Task: estimate the AM05 result for t-HfO2 (remark: doubtful).
Answer: hole mass (harmonic mean over directions) 1.217 m_e

Task: estimate the PBEsol result for ScCu2PS2 in I4/mmm (-3% [100] uniaxial strain, lateral dimensions fixed).
Answer: mean distance to the nearest neighbour 2.371 Å, shortest distance from S to its first shell of neighbours 2.279 Å and longest distance from S to its first shell of neighbours 2.564 Å

Task: estimate the HSE06@PBE result for ordered Ga0.375Al0.625As in P3m1 (P3m1 configuration, 38% heteroatomic pairs).
Answer: computed smallest direct gap 1.708 eV

Task: estimate the PBEsol result for 4H-Si in P6_3/mmc.
Answer: shear modulus (Hill average) 60.81 GPa, Young's modulus (Hill average) 150.1 GPa, elastic constant C11 183.7 GPa, elastic constant C12 56.06 GPa and elastic constant C13 41.00 GPa
When Si (Fd-3m) is measured, the shear modulus is 65.97 GPa (298 K) and the Young's modulus is 160 GPa (298 K).

Q: What does PBE give for spinel CdIn2O4 in Fd-3m?
A: The lattice constant a is 9.304 Å, the density is 6.698 g/cm³, the mean distance to the nearest neighbour is 2.212 Å, the shortest distance from In to its first shell of neighbours is 2.209 Å and the longest distance from In to its first shell of neighbours is 2.209 Å.
In experiments on CdIn2O4 (Fd-3m), a = 9.165 Å (spinel) and the density is 6.92 g/cm³ (spinel, powder).

Q: What does PBEsol give for SnBi2Se4 in Cmme?
A: The energy relative to the I-4m2 order is -2.277 meV/atom.

Q: What does r2SCAN+D3(BJ) give for BaMg2Bi2 in P-3m1?
A: The volume is 33.7 Å³ per atom.
In experiments on BaMg2Bi2 (P-3m1), the volume is 33.63 Å³/atom (diffraction).

Q: What does PBE give for Y2Sc3InN6 in Cm (-2.4% isotropic strain within the (001) plane)?
A: The hole mass (harmonic mean over directions) is 0.397 m_e, the energy relative to the unstrained cell is 18.87 meV/atom and the mean in-plane stress, positive in tension is -9.946 GPa.